Computed values

intermetallic Li3Ga (space group Fm-3m), -3.6% biaxial strain in the (110) plane, other dimensions held / PET-OMat-S (machine-learned potential) (remark: without LO-TO splitting) / ω_max(Γ): 428 cm^-1
intermetallic Pd4InGaAl4 (space group C2/m), at 9 GPa / HSE / calculated Eg: 0.0 eV
Ru4SnN2O (space group P-6m2) / PET-OMat-S (machine-learned potential) / volume per atom: 12 Å3/atom
V (vanadium metal) (space group Im-3m) / AM05 / volume per atom: 13 Å3/atom [observed: volume 13.86 Å³/atom (diffraction)]
Zr3VC2N2 (space group P-6m2) / PET-OMAD-S (machine-learned potential) (remark: without LO-TO splitting) / ω_max(Γ): 630 cm^-1
HgMnSSe (space group Cm) / GGA-PBEsol (remark: not the ground state) / calculated Eg: 0.0 eV
cubic boron monoarsenide, +2% biaxial strain in the (110) plane / HSE / calculated Eg (direct): 3.737 eV / strain energy: 12.31 meV per atom / ⟨σ∥⟩ (tension positive): 7.107 GPa [observed: unstrained BAs (zinc blende, F-43m): smallest direct gap 4.12 eV (300 K, spectroscopic ellipsometry)]
SrMoF6 (space group P312) / r²SCAN / volume per atom: 17 Å3/atom
zinc-blende ZnS (space group F-43m), +2% uniaxial strain along [001], other dimensions held / PET-MAD-S 1.6 (machine-learned potential) / strain energy: 2.609 meV per atom / longitudinal stress in uniaxial tension (+) or compression (−): 2.070 GPa
beryllium cadmium telluride BeCd2Te3 (space group P3m1) / PET-MAD-S 1.6 (machine-learned potential) / directionally averaged lattice thermal conductivity κL at 300 K: 3.896 W/(m·K) / lattice thermal conductivity perpendicular to the c axis at 300 K: 4.085 W/(m·K) / c-axis κ_lat at 300 K: 3.518 W/(m·K) / average κL at 300 K (isotopically pure): 3.967 W/(m·K)
yttrium silver selenide YAgSe2 (space group C2/m) / HSE / calculated Eg: 2.6 eV
B3N2P (space group C222), at 6 GPa / GFN1-xTB (tight binding) / volume per atom: 8 Å3/atom
intermetallic ZrAuAl (space group F-43m) / DFT-LDA / calculated Eg (direct): 0.460 eV
intermetallic Zr2AgAl2 (space group P4/mbm) / PET-OMat-S (machine-learned potential) (remark: without LO-TO splitting) / ω_max(Γ): 377 cm^-1
NiAs-type aluminium arsenide / r²SCAN+D3(BJ) (remark: doubtful: it includes the strain energy of another functional's geometry) / formation energy per atom: -0.3 eV atom⁻¹ [observed: AlAs (F-43m): formation enthalpy -116.3 kJ/mol (298.15 K)]
Zr3C2N (space group I4/mmm) / GGA-PBEsol / B0: 248 GPa
TiSiSb (space group P4/nmm) / DFT-LDA / volume per atom: 17 Å3/atom
Sc2Se2Te (space group Immm) / GGA-PBEsol (remark: doubtful) / static εr: 25
ScSbCo2O6 (space group R3) / r²SCAN (remark: not the ground state) / volume per atom: 11 Å3/atom
In2Al2Sb3As (space group P-4m2) / SevenNet-l3i5 (machine-learned potential) / modulus of rigidity (Hill average): 16.84 GPa / Hill-averaged Young's modulus: 44.91 GPa / C11: 71.93 GPa / C12: 27.33 GPa / C13: 36.10 GPa / C33: 60.81 GPa
Ga2B2P3Sb (space group R3m), on the lattice of Al2B2P3Sb / GGA-PBEsol / calculated Eg: 0.5 eV
Hf3ZrC4 (space group Pmmm) / r²SCAN / formation energy per atom: -1.2 eV atom⁻¹
Ca2AsPS6 (space group R3) / HSE06+D3(BJ) / lowest q = 0 optical phonon frequency ν_opt (minus sign if imaginary): 47.43 cm^-1
potassium thallium indium iodide K3TlIn2I6 (space group Cm) / SevenNet-l3i5 (machine-learned potential) / volume per atom: 46 Å3/atom